Computed values

Formula, Space group, System, Functional, Calculated band gap [eV], experimental value
OSiSr3, P6_3cm, start: r²SCAN, GW (G0W0@r2SCAN), 1.68, "OSiSr3 (Pnma): optical gap = 0.84 eV (from a Tauc plot for a direct gap, at room temperature, by diffuse reflectance, on a pressed powder)"
Cu3Mn2Pt2, C2/m, -, HSE06, 0.00, -
beryllium orthophosphate, R3, -, DD-r2SCANH, 10.51, -
BeCu2GeSe4, I-42m, -, HSE06, 0.71, -
HgN4Ti5Zn, P3m1, -, r²SCAN, 0.00, -
Li23Nb8O32, Cm, -, HSE06, 0.96, -
C8NaSb2TaZr8, P31m, -, r²SCAN, 0.00, -
HgMg2Se3, Cc, -, HSE06 with spin-orbit coupling, 2.09, -
CuHg16Mg16S32, P2, NSP calculation, r²SCAN, 0.00, -
BeFeRb2Te4Zn, C2/c, -, HSE06, 1.82, -
rutile-type zirconium(IV) oxide, -, -, HSE06, 5.25, ZrO2 (P21/c): band gap = 5.5 eV
copper aluminium ditelluride, P-42m, -, HSE06, 0.96, CuAlTe2 (I-42d): band gap = 2.06 eV